First-principles data

Formula; Space group; Functional; Result; experiment
NbMnRuIr; F-43m; r2SCAN; "a-axis lattice constant 6.221 Å; calculated density 12.17 g/cm3; nearest-neighbor distance averaged over all atoms 2.694 Å; minimum distance from Ir to its nearest neighbors 2.694 Å; longest Ir–X distance (X = first-shell neighbor) 2.694 Å"; -
ScOBr; P4/nmm; PET-MAD-S 1.6 (machine-learned potential); average volume per atom 18.8 Å³/atom; ScOBr (Pmmn): volume = 20.36 Å³/atom (293 K, diffraction)
LaOTi; P4/nmm; rVV10; compression modulus 105 GPa; -
Cu2Sn3; P-3m1; r2SCAN; lowest zone-centre optic mode frequency (negative when imaginary) 57.07 cm^-1; -